Calculated properties

crystal; symmetry; measured; method; remark; result
lithium copper vanadate (LiCuVO4); Imma; ordered moment 0.31 μB (orthorhombically distorted inverse spinel, single crystal, for Cu, elastic neutron diffraction); r2SCAN0; -; Cu spin moment 0.80 Bohr magnetons
chalcocyanite (copper sulfate); -; ordered moment 1 μB (powder, for Cu, neutron diffraction); HSE; -; Cu spin moment 0.80 Bohr magnetons
copper metaborate CuB2O4; -; -; RPBE; -; Cu spin moment 0.64 Bohr magnetons
Ba2Cu3O4Cl2; I4/mmm; ordered moment 0.61 μB (for Cu, the larger of two copper sites' nearly equal moments, at 5 K, by neutron diffraction, on a powder); rev-vdW-DF2; -; Cu spin moment 0.42 Bohr magnetons
brown phase BaNd2CuO5; -; -; r2SCANh; 4f moments left out; Cu spin moment 0.66 Bohr magnetons
paramelaconite (Cu4O3); -; ordered moment 0.46 μB (for Cu, on Cu²⁺, the only magnetic site, by neutron diffraction, on a natural single crystal); PBE0; -; Cu spin moment 0.71 Bohr magnetons
inverse spinel copper ferrite; Imma; -; r2SCAN+rVV10; -; "Cu spin moment 0.61 Bohr magnetons; Fe spin moment 3.79 Bohr magnetons"
CuSO4·5H2O; P-1; -; RPBE; it relaxed far from the starting structure; Cu spin moment 0.69 Bohr magnetons
CuCd(SeO3)2; P21/c; -; PBE+D3; -; Cu spin moment 0.60 Bohr magnetons
yttrium barium copper oxide (Ba2YCu3O7); Pmmm; -; r2SCAN+D3; -; Cu spin moment 0.40 Bohr magnetons
tetragonal potassium copper fluoride; I4/mcm; ordered moment 0.49 μB (for Cu, neutron diffraction); r2SCAN+D4; -; Cu spin moment 0.73 Bohr magnetons
Tl-2212 (Tl2Ba2CaCu2O8); I4/mmm; -; HSEsol; -; Cu spin moment 0.63 Bohr magnetons
dioptase (CuSiO3·H2O); -; -; vdW-DF-cx; -; Cu spin moment 0.60 Bohr magnetons
Cu3Mg(OH)6Cl2; P-3m1; -; BEEF-vdW; -; Cu spin moment 0.63 Bohr magnetons
BiCu3O2(SeO3)2Cl; Pmmn; -; B3LYP; -; Cu spin moment 0.72 Bohr magnetons
BaEr2CuO5; Pnma; -; GGA-PBE; 4f moments left out; Cu spin moment 0.54 Bohr magnetons